Simulation summary

## Ca1 Cd1 O2 (No. 123)
r²SCAN results
theoretical band gap: 1.01 eV
experiment: Cd0.5Ca0.5O (alloy, Fm-3m): optical gap 2.83 eV

## Cu1 In1 Mg1 Rh1 (No. 216)
r²SCAN results
theoretical band gap: 0.00 eV

## Tl2La2PaS6 (C2/m)
r2SCAN+rVV10 results
theoretical band gap: 0.66 eV

## Fe1 Mn1 P2 Sr1 (No. 119)
r²SCAN results
theoretical band gap: 0.00 eV

## Cr2 Fe1 Mn3 O24 P6 (No. 1)
HSE06 results
theoretical band gap: 2.76 eV

## La2 Rh1 S1 (No. 63)
r2SCAN+rVV10 results
theoretical band gap: 0.00 eV

## Pd2 Pt1 Ti1 (No. 123)
r²SCAN results
theoretical band gap: 0.00 eV

## Sr3Ca3SnS8 (R-3m)
HSE06 results
theoretical band gap: 2.09 eV

## Hf2 Te4 Ti1 (No. 12)
HSE06 results
theoretical band gap: 0.00 eV

## LiBiW2O8 (P2/c)
HSE06 results
theoretical band gap: 3.34 eV

## cotunnite HfO2 (Pnma)
HSE06 results
theoretical band gap: 4.98 eV
experiment: HfO2 (amorphous): band gap 5.7 eV (electron energy loss spectroscopy)

## Sr2MgWO6 (P21/c)
HSE06 results
theoretical band gap: 4.50 eV
experiment: Sr2MgWO6 (phase not stated): optical gap 3.6 eV (absorption onset, approximate)